Crystal & Symmetry & System & Method & Remark & Result & experiment \\
\hline
VOF2 & Imm2 & spins 90° spiral & rev-vdW-DF2 & - & highest spin moment of any atom 1.026 μ_B; energy relative to the ferromagnetically initialized solution -0.405 meV per V atom & - \\
CrMnPt$_{6}$ & P4/mmm, No. 123 & under biaxial strain of +2% in the (110) plane & DFT-PBEsol & - & net spin moment 0.84 μB/atom & - \\
CoRuNi$_{2}$Cu$_{8}$ & I4/mmm, No. 139 & - & DFT (r2SCAN) & - & mass density 9.483 g/cc; ⟨d$_{NN}$⟩ 2.496 Å; cell length a 3.555 Å; c lattice constant 21.77 Å; mean bond length between the Co site and its 12 nearest neighbours 2.579 Å & - \\
CeCu₂Al₃ & P6/mmm, #191 & - & DFT (LDA) & - & net spin moment 0.06 μB/atom & - \\
La4AsSe2S & Fmmm & - & DFT-PBEsol & - & E$_{f}$ -1.98 eV atom⁻¹ & - \\
C$_{14}$H$_{10}$Br$_{4}$FeS$_{9}$ & P$\bar{1}$, No. 2 & - & DFT (LDA) & - & net spin moment 0.13 μB/atom & - \\
AgCdSbS$_{4}$ & I$\bar{4}$, No. 82 & - & PET-OMat-S+D3(BJ) (machine-learned potential) & - & E$_{f}$ -0.27 eV atom⁻¹ & - \\
Al$_{2}$O$_{3}$ & P6$_{3}$/mmc, No. 194 & - & DFT-PBEsol & - & shear modulus (VRH average) 115.2 GPa; VRH-averaged elastic modulus E 294.7 GPa; elastic constant C$_{11}$ 377.4 GPa; elastic constant C$_{12}$ 217.1 GPa; elastic constant C$_{13}$ 106.5 GPa & Al2O3 (R-3c): shear modulus = 158 GPa (ceramic, 298 K, commercial grade AD-999); Al2O3 (phase not stated): Young's modulus = 380 GPa (fibre) \\
SiO$_{2}$ & Ia$\bar{3}$d, No. 230 & under biaxial strain of -0.75% in the (111) plane & DD-PBE0 & - & calculated lowest direct bandgap 10.64 eV & unstrained SiO2 (P42/mnm): optical gap = 8.75 eV (single crystal, 290 K, optical absorption threshold) \\
Mn3Nb2Ru3 & Cmmm & on the lattice of Nb2V3Ru3 & DFT (r2SCAN) & - & average DOS within approximately ±0.2 eV of the Fermi level 0.708 states/eV per atom; spin polarisation in the vicinity of the Fermi level 0.49 %; highest spin moment of any atom 3.721 μ_B & - \\
AgZn$_{2}$GaO$_{4}$ & I$\bar{4}$2m, No. 121 & 8 GPa & DFT (r2SCAN) & - & V/N 12.0 A^3/atom & - \\
TaMoPt4 & Pmmm & - & MACE-MPA-0 (machine-learned potential) & - & V/N 15.8 A^3/atom & - \\
Zr3SnSi & Cmmm & - & hybrid DFT (HSE06) & doubtful: it includes the strain energy of another functional's geometry & E$_{f}$ -0.76 eV atom⁻¹ & - \\
scheelite-type SrMoO4 & I41/a & - & vdW-DF2 & - & V/N 15.7 A^3/atom & volume = 14.55 Å³/atom (diffraction) \\
La6BiSbS6 & Cm & - & DFT (r2SCAN) & - & average electron effective mass 0.51 m_0 & - \\
Ba$_{2}$HfSe$_{4}$ & I4/mmm, No. 139 & - & hybrid DFT (HSE06) & - & V/N 31.0 A^3/atom & - \\